DFT results

According to r2SCAN, Mg3O2Se (space group P-3m1) has a volume of 12.6 Å³ per atom.
According to r2SCAN, HfO2 (space group Pca21) has a volume of 11.1 Å³ per atom. When HfO2 (P21/c) is measured, the volume is 11.53 Å³/atom (diffraction).
At the rSCAN level, face-centered cubic rhenium shows a volume of 14.7 Å³ per atom. In experiments on Re (P63/mmc), the volume is 14.71 Å³/atom (diffraction).
According to PBE, tetragonal BTO (ε_[001] = -3%, uniaxial) has a volume of 13.3 Å³ per atom. Experimentally, unstrained BaTiO3 (P4mm) has a volume of 12.86 Å³/atom (diffraction).
According to PBE, barium orthotitanate (space group I4/mmm) has a volume of 15.8 Å³ per atom. In experiments on Ba2TiO4 (P21/c), the volume is 17.65 Å³/atom (diffraction).
According to PBEsol, Ni4GeSi (space group Pmn21) (+2% uniaxial strain along [010]) has a volume of 11.1 Å³ per atom.
At the PBEsol level, Ti10Ge5Si (space group Amm2) (+1% biaxial strain in the (100) plane) shows a volume of 15.8 Å³ per atom.
At the r2SCAN level, lutetium pyrosilicate (space group Fd-3m) (ε_[110] = -0.5%, uniaxial) shows a volume of 9.8 Å³ per atom. Experimentally, unstrained Lu2Si2O7 (C2/m) has a volume of 12.51 Å³/atom (293 K, diffraction).
According to PET-OMat-S+D3(BJ) (machine-learned potential), Al2InN3 (space group Immm) has a volume of 9.8 Å³ per atom.
According to BLYP, VPtPd2Si4 (space group Pm) has a volume of 16.0 Å³ per atom.
At the PET-OMAD-S (machine-learned potential) level, TiNbRu4IrAl3 (space group Amm2) (-2.25% biaxial strain parallel to (100)) shows a volume of 13.6 Å³ per atom.
According to PET-OMat-S (machine-learned potential), Li2TaSbO6 (space group R3) has a volume of 10.7 Å³ per atom.
At the GFN1-xTB (tight binding) level, wurtzite indium arsenide (-1% biaxial strain parallel to (0001)) shows a volume of 27.8 Å³ per atom. In the lab, unstrained InAs (F-43m) shows a volume of 27.79 Å³/atom (diffraction).
At the MACE-MPA-0 (machine-learned potential) level, MgCdS2 (space group R3m) (+3% biaxial strain in the (10-10) plane) shows a volume of 25.4 Å³ per atom.
According to PBEsol, Fe3Pd2 (space group I4/mmm) has a volume of 12.7 Å³ per atom.
At the optB88-vdW level, 2H-WSe2 (space group P63/mmc) (at 3 GPa) shows a volume of 20.4 Å³ per atom. Experiment gives WSe2 (P63/mmc) at ambient pressure a volume of 20.26 Å³/atom (diffraction).
At the SevenNet-0 (machine-learned potential) level, Pt4Ge3Si3 (space group Pm) shows a volume of 17.3 Å³ per atom.
At the r2SCAN level, SnSi11 (space group C222) (at a pressure of 6 GPa) shows a volume of 15.5 Å³ per atom.
According to PBE, HfTi2ZrN4 (space group P3m1) (at a pressure of 4.5 GPa) has a volume of 10.6 Å³ per atom.
At the PBE+U level, LiScNi2O4 (space group P4/nmm) shows a volume of 10.8 Å³ per atom.
According to LDA, gallium selenide (space group Fm-3m) has a volume of 19.6 Å³ per atom. Experimentally, GaSe (P63/mmc) has a volume of 24.24 Å³/atom (diffraction).
At the LDA level, BaFCl (space group F-43m) (at a pressure of 4 GPa) shows a volume of 23.7 Å³ per atom. In experiments on BaFCl (P4/nmm) at ambient pressure, the volume is 23.56 Å³/atom (diffraction).
According to r2SCAN, WMoN2 (space group Imm2) (+1.6% biaxial strain parallel to (010)) has a volume of 10.3 Å³ per atom.
At the PET-OMat-S (machine-learned potential) level, Ge2Si3C5 (space group Cm) shows a volume of 11.1 Å³ per atom.